DFT results

Calculations on Sr2ZrTiO6 (space group Amm2) (initial space group Amm2) with DFT (PBEsol) yield an E_f of -3.51 eV/atom.
Calculations on K6PAs (space group P-6m2) with PET-OMat-S (machine-learned potential) yield a min. optical phonon freq. at Γ (imag. as negative) of 50.60 cm⁻¹.
With DFT (LDA), we obtain for Cd2BiBr (space group P3m1) a DOS within ~0.2 eV of EF of 0.196 states/eV per atom and a ⟨vF⟩ of 4.419 10⁵ m/s.
With DFT (PBE), we obtain for a two-dimensional crystal of molybdenum dioxide an electron affinity χ of 5.93 eV.
Calculations on TiGeSi (space group C2/c) ([100] axis strained uniaxially by +0.5%) with DFT (PBEsol) yield a DOS within ~0.2 eV of EF of 0.368 states/eV per atom.
When BaZrO3 (Pm-3m) at ambient pressure is measured, the volume is 14.73 Å³/atom (diffraction). With MACE-MPA-0 (machine-learned potential), we obtain for cubic BaZrO3 (space group Pm-3m) (at 1.5 GPa) a volume of 15.3 Å3/atom.
With DFT (PBEsol), we obtain for CdZnO2 (space group P3m1) ((0001) in-plane biaxial strain of -1%) a volume of 13.8 Å3/atom.
With PET-OMAD-S (machine-learned potential), we obtain for Na2Cu2SeTe (space group P4mm) an E_f of -0.50 eV/atom.
Calculations on TiNbMo2 (space group C2/m) (applied [001]–[010] shear of +3%) with DFT (PBE) yield a min. optical phonon freq. at Γ (imag. as negative) of 158.9 cm⁻¹.
With DFT (r2SCAN), we obtain for a two-dimensional crystal of ferrous chloride a DOS within ~0.2 eV of EF of 0.751 states/eV per atom, an electron spin polarization in an energy window around EF of -100 % and a largest single-site spin moment (m_max) of 3.574 μ_B.
Calculations on 4H-carbon with PET-OMat-S (machine-learned potential) yield a min. optical phonon freq. at Γ (imag. as negative) of 395.6 cm⁻¹.
Calculations on magnesium silicon nitride (space group P3m1) ((0001) in-plane biaxial strain of +1%) with SevenNet-l3i5 (machine-learned potential) yield a volume of 11.4 Å3/atom.
With PBE+U, we obtain for VBi2CrO6 (space group C2/c) a lattice constant a of 9.667 angstrom, a lattice parameter b of 5.609 angstrom, a unit-cell edge length c of 9.875 angstrom and a lattice angle β of the conventional cell of 109.0 degrees.
Calculations on Mg2Zn2S3Se (space group P3m1) with DFT (PBEsol) yield a lattice constant a of 3.944 angstrom, a unit-cell edge length c of 12.86 angstrom, a calculated density of 3.397 g/cm^3, a ⟨dNN⟩ of 2.387 angstrom, a shortest S nearest-neighbour distance of 2.319 angstrom and a maximum first-shell bond length around sulfur of 2.457 angstrom.
With DFT (LDA), we obtain for Co2CCl2 (space group P-3m1) (remark: doubtful: it includes the strain energy of another functional's geometry) an E_f of -0.16 eV/atom.
When unstrained ZnSe (zinc blende, F-43m) is measured, the highest zone-centre phonon is 205 cm⁻¹ (powder, 300 K, Raman scattering). With DFT (PBE), we obtain for zinc-blende ZnSe (space group F-43m) (-3% biaxial strain in the (001) plane) (remark: without LO-TO splitting) a maximum zone-center phonon frequency (no LO-TO splitting) of 210 cm⁻¹.
With PET-OMat-S (machine-learned potential), we obtain for HgCd5Se2Te4 (space group P3m1) a Hill-averaged shear modulus GH of 13.43 GPa, a Hill Young's modulus EH of 35.90 GPa, a C11 of 55.05 GPa, a C12 of 29.73 GPa, a C13 of 23.82 GPa and a C33 of 63.85 GPa.
With HSE06@PBE, we obtain for a sheet of ZrSn2S6 (-0.5% biaxial strain in its plane) an electron affinity χ of 5.37 eV.
Calculations on Zr2GeSiO8 (space group Cmm2) with PET-OMat-S (machine-learned potential) yield a volume of 10.9 Å3/atom.
Calculations on KLaRu2O6 (space group P4/mmm) with DFT (PBE) yield a calculated density of 6.376 g/cm^3, a ⟨dNN⟩ of 2.118 angstrom, a lattice constant a of 4.002 angstrom, a unit-cell edge length c of 7.742 angstrom and a mean K-site bond distance (CN = 12) of 2.907 angstrom.
With r2SCAN+D3(BJ)-ATM+SOC, we obtain for NbMoSe2S2 (space group P3m1) (P3m1 ordering, 10% unlike pairs) (remark: doubtful: it includes the strain energy of another functional's geometry) an energy difference ΔE with respect to the P3m1 arrangement having 40% dissimilar-atom pairs of 1.586 meV/atom.
With PET-OMat-S (machine-learned potential), we obtain for HfVN2 (space group P-6m2) a Hill-averaged shear modulus GH of 85.42 GPa, a Hill Young's modulus EH of 225.5 GPa, a ν (Hill average) of 0.320, a longitudinal sound speed in the polycrystalline material of 6.063 km s⁻¹, a transverse wave speed cT in a polycrystalline solid of 3.119 km s⁻¹ and a Debye temperature from elastic constants of 452.1 K.
Calculations on beta-chromium phosphate ((001) in-plane biaxial strain of -1.5%) with MACE-MPA-0 (machine-learned potential) (remark: not the ground state) yield an energy relative to the unstrained structure of 4.546 meV/atom and an average in-plane stress (σxx + σyy)/2 (tensile > 0) of -4.571 GPa.
With DFT (LDA), we obtain for RuRhCo2 (space group P3m1) ((0001) in-plane biaxial strain of -1.5%) a net magnetization of 0.66 Bohr magnetons per atom.